Simulation summary

| compound | symmetry | case | method | remark | result | measured |
|---|---|---|---|---|---|---|
| NaV₇O₁₂ | R3̄, No. 148 | - | r²SCAN | - | max. atomic spin moment ms 2.350 μB | - |
| MnAu₃B₂C₂ | P6̄m2, No. 187 | - | LDA | - | average volume per atom 12 Å³/atom | - |
| HfGeSiN₄ | Cm, No. 8 | (001) in-plane biaxial strain of +1.2% | PBE | - | E(ε) − E(0) 3.648 meV per atom; average in-plane normal stress (+ tensile, − compressive) 4.285 GPa | - |
| TiNb₃Al₂C₂ | P3m1, No. 156 | (0001) biaxial strain, ε∥ = +2.4%, ε⊥ = 0 | PBEsol | doubtful | E(ε) − E(0) 19.04 meV per atom | - |
| In₂GaAl₃N₆ | Cm, No. 8 | (001) in-plane biaxial strain of -2.4% | PBE+D4 | - | electron effective mass 0.21 mₑ | - |
| NbMoN2 | P-3m1 | +3% biaxial strain in the (11-20) plane, other dimensions held | PBE | - | density of states N(E) averaged over approximately EF ± 0.2 eV 0.457 states/eV per atom; E(ε) − E(0) 45.06 meV per atom; average in-plane normal stress (+ tensile, − compressive) 21.02 GPa | - |
| titanium(IV) oxide (TiO₂) | P6₂22, No. 180 | (101̄0) in-plane biaxial strain of -2% | B3LYP | - | computed bandgap energy 5.2 eV | unstrained TiO2 (anatase, I41/amd): band gap 3.21 eV (powder, UV-vis diffuse reflectance) |
| Zr₂HfO₆ | P3̄m1, No. 164 | with the lattice vectors of Zr₂TiO₆ | PBE | - | directionally averaged hole effective mass (harmonic mean) 0.711 mₑ | - |